When Cs₂RbKCl₂F₂ in P2/m, no. 10 is calculated with r²SCAN+D3(BJ), the cell volume per atom is 31.9 Å³/atom. When In₃AsSb₂ in P3m1, no. 156 is calculated with r²SCAN, the cell volume per atom is 33.0 Å³/atom. When cesium hexafluoroosmate(V) in R-3m, no. 166 is calculated with MACE-MPA-0 (machine-learned potential), the cell volume per atom is 20.8 Å³/atom. When SrMg₂O₃ in Immm, no. 71 is calculated with GGA-PBEsol, the cell volume per atom is 12.2 Å³/atom. We ran MACE-MPA-0+D3(BJ) (machine-learned potential) on Sr₂Cu₂MgO₂Se₂ in I4/mmm, no. 139 and found that its cell volume per atom is 16.4 Å³/atom. When zinc oxide (uniaxial [11-20] strain of +2%) is calculated with HISS, the cell volume per atom is 11.8 Å³/atom. In experiments on unstrained ZnO (P63mc), the volume is 11.90 Å³/atom (298 K, diffraction). We ran HSE on Sr₂MnO₂Cl₂ in I4/mmm, no. 139 and found that its cell volume per atom is 18.8 Å³/atom. When LiAu₂Si in Fm-3m, no. 225 is calculated with HSE, the cell volume per atom is 15.1 Å³/atom. When Ba₃Lu₄O₉ in R32, no. 155 is calculated with PET-OMAD-S+D3(BJ) (machine-learned potential), the cell volume per atom is 15.5 Å³/atom. Measurements on Ba3Lu4O9 (R3) find a volume of 16.24 Å³/atom (diffraction). When TaTiSi2 in Amm2 is calculated with optB88-vdW, the cell volume per atom is 15.2 Å³/atom. We ran r²SCAN on Ta₆Cr₂FeCo₃ in Immm, no. 71 and found that its cell volume per atom is 14.5 Å³/atom. We ran GGA-PBEsol on TiSi3O8 in Cmmm and found that its cell volume per atom is 8.5 Å³/atom. When KSeO2F in P21/m is calculated with GGA-PBEsol, the cell volume per atom is 18.3 Å³/atom. We ran LDA on CGe3Si in Imm2 and found that its cell volume per atom is 16.8 Å³/atom. We ran r²SCAN on ZrPd₃Au₂ in Cmmm, no. 65 (+1% (001) biaxial strain) and found that its cell volume per atom is 16.7 Å³/atom. We ran MACE-MPA-0 (machine-learned potential) on MnCoRuSn in Pmmm, no. 47 and found that its cell volume per atom is 14.5 Å³/atom.